First-principles data

InAl$_{2}$ in No. 139 was studied in RPA@r2SCAN, where its ΔH$_{f}$ equals 0.12 eV per atom.
Within HSE, cadmium sulfide in No. 186 (P = 1.5 GPa) is found to have a computed minimum direct energy gap of 2.266 eV. When CdS (sphalerite, F-43m) at ambient pressure is measured, the band gap is 2.42 eV (298 K).
Ag$_{3}$Si$_{2}$ in No. 166 was studied in HSE, where its computed band gap equals 0.00 eV.
Heusler YCu2In in Fm-3m was studied in HSE, where its lowest ω$_{opt}$(Γ) (< 0 if imaginary) equals 107.5 cm^-1.
Within r²SCAN, NaTbO$_{2}$ in No. 141 (-0.5% (001) biaxial strain) is found to have a highest spin moment of any atom of 5.885 Bohr magnetons, a ΔE vs. the undeformed cell of 0.528 meV atom⁻¹ and a mean in-plane stress σ$_{∥}$ (positive = tensile) of -1.234 GPa.
Within GGA-PBEsol, n = 2 Ruddlesden–Popper Sr$_{3}$Ti$_{2}$O$_{7}$ is found to have a ΔH$_{f}$ of -3.23 eV per atom.
Within optB86b-vdW, TiTa2CN2 in P3m1 (on the lattice of TiW2CN2) is found to have an electronic density of states near the Fermi level (within about 0.2 eV) of 0.512 states/eV per atom, a DOS spin polarization near E$_{F}$ of 7.39 % and a highest spin moment of any atom of 0.388 Bohr magnetons.
coloradoite (mercury telluride) (P = 4 GPa) was studied in r2SCAN-L, where its volume per atom equals 33.4 Å³ per atom. When HgTe (F-43m) at ambient pressure is measured, the volume is 33.85 Å³/atom (diffraction).
RuPt$_{2}$Li in No. 123 was studied in optPBE-vdW, where its electronic density of states near the Fermi level (within about 0.2 eV) equals 1.053 states/eV per atom and its average v$_{F}$ equals 3.427 10⁵ m/s.
magnesium germanium nitride in No. 166 (+1.5% (10$\bar{1}$0) biaxial strain) was studied in r²SCAN, where its ΔE vs. the undeformed cell equals 5.764 meV atom⁻¹ and its mean in-plane stress σ$_{∥}$ (positive = tensile) equals 6.729 GPa.
Within r²SCAN, CdGa$_{2}$SiO$_{6}$ in No. 164 is found to have a computed band gap of 1.07 eV.
CdTe in P63/mmc was studied in MS0, where its electronic density of states near the Fermi level (within about 0.2 eV) equals 0.237 states/eV per atom and its average v$_{F}$ equals 4.524 10⁵ m/s.
Within DD-RSH-CAM, SrRhO$_{6}$I in No. 149 is found to have a computed minimum direct energy gap of 5.708 eV.
Be2CdZn3Te6 in P3m1 was studied in PET-OMat-S (machine-learned potential), where its compression modulus equals 44 GPa.
CdPbPAs in No. 160 (with the lattice vectors of CdSnPAs) was studied in HSE, where its electronic density of states near the Fermi level (within about 0.2 eV) equals 0.042 states/eV per atom.
Within r2SCAN+D3(BJ)-ATM, Lu$_{3}$Si$_{2}$N$_{3}$O$_{4}$ in No. 119 is found to have a CBM effective mass of 0.44 m_0.
TiIr$_{2}$Al in No. 225 was studied in mBEEF, where its electronic density of states near the Fermi level (within about 0.2 eV) equals 1.141 states/eV per atom and its average v$_{F}$ equals 2.174 10⁵ m/s.
InGa$_{5}$Te$_{3}$Se$_{3}$ in No. 8 (+2% [010] uniaxial strain) was studied in rVV10, where its ΔE vs. the undeformed cell equals 1.909 meV atom⁻¹ and its axial stress under uniaxial loading (tensile positive) equals 1.024 GPa.
ordered GeS$_{0.25}$Te$_{0.75}$ in No. 166 was studied in PET-OMAD-S (machine-learned potential), where its lowest ω$_{opt}$(Γ) (< 0 if imaginary) equals -90.01 cm^-1.
HfNi$_{6}$Sn in No. 187 was studied in MACE-MPA-0 (machine-learned potential) (remark: without LO-TO splitting), where its top zone-centre optical mode equals 234 cm^-1.
A15 vanadium-gallium was studied in HSE, where its ΔH$_{f}$ equals -0.22 eV per atom.
Within optB86b-vdW, Pb4HgS5 in I4 (remark: doubtful: it includes the strain energy of another functional's geometry) is found to have a ΔH$_{f}$ of -0.54 eV per atom.
K$_{2}$NaI$_{2}$Br in No. 71 was studied in GGA-PBEsol, where its volume per atom equals 37.4 Å³ per atom.
Within SevenNet-0 (machine-learned potential), RhPtAl2 in Fm-3m (remark: doubtful: the cell is unstable against strain in DFT) is found to have a compression modulus of 189 GPa.
Within HSE, PdPtTe$_{10}$ in No. 2 is found to have a ΔH$_{f}$ of -0.15 eV per atom.
Within WC, Mg$_{2}$ScCu in No. 99 (remark: doubtful) is found to have an average v$_{F}$ of 5.269 10⁵ m/s.
half-Heusler ZrRhBi (-2% (001) biaxial strain) was studied in r²SCAN, where its ΔE vs. the undeformed cell equals 12.69 meV atom⁻¹ and its mean in-plane stress σ$_{∥}$ (positive = tensile) equals -4.729 GPa.
Pd$_{6}$FeCoAg$_{4}$ in No. 139 was studied in PET-OMat-S (machine-learned potential) (remark: not the ground state), where its compression modulus equals 130 GPa.
D022 TaPd$_{3}$ in No. 139 (+1.5% (001) biaxial strain) was studied in EAM (force field), where its ΔE vs. the undeformed cell equals 3.143 meV atom⁻¹ and its mean in-plane stress σ$_{∥}$ (positive = tensile) equals 1.859 GPa.
Within TM, MnP-type platinum monogermanide is found to have a ΔH$_{f}$ of -0.50 eV per atom. Experimentally, PtGe (Pnma) has a formation enthalpy of -90.79 kJ/mol (direct synthesis calorimetry).
Within HSE, Rh$_{2}$Ga$_{2}$Sn in No. 164 is found to have an elastic constant C$_{33}$ of 263.2 GPa, an elastic constant C$_{44}$ of 30.35 GPa, an isotropic Poisson ratio (VRH) of 0.358, a polycrystalline P-wave velocity of 4.841 km/s, a transverse wave speed c$_{T}$ in a polycrystalline solid of 2.277 km/s and a θ$_{D}$ from elastic constants of 297.9 K.
Within r²SCAN, ScMnNi$_{2}$ in No. 123 is found to have a lattice constant a of 4.102 Å, a c lattice constant of 3.283 Å, a mass per unit volume of 6.532 g/cm³, a ⟨d$_{NN}$⟩ of 2.627 Å and a mean interatomic distance between nickel and its 8 nearest neighbouring atoms of 2.627 Å.